Simulation summary

Calculations on NaAlSi2N4 (I-4) with DFT-HSE06 yield a calculated band gap of 4.32 eV.
As measured, In0.5Ga0.5N (alloy, wurtzite, P63mc) has a band gap of 1.75 eV (film, 295 K, optical absorption). With DFT-HSE06, we obtain for InGaN2 (Pna21) a calculated band gap of 1.72 eV.
With GW (G0W0@r²SCAN), we obtain for Ca2Ti3O8 (C2/m) a calculated band gap of 4.89 eV.
Calculations on Pb2ZrS4 (Pbam) with DFT-HSE06 yield a calculated band gap of 1.55 eV.
With DFT-HSE06, we obtain for potassium ethanedioate (Pbam) a calculated band gap of 4.38 eV.
With DFT-HSE06, we obtain for ZnCr3(SO4)6 (R3) a calculated band gap of 1.50 eV.
With DFT-HSE06, we obtain for ZnTaO3 (P-31m) a calculated band gap of 2.39 eV.
With DFT-HSE06, we obtain for ZrOTe (P4/nmm) a calculated band gap of 1.34 eV.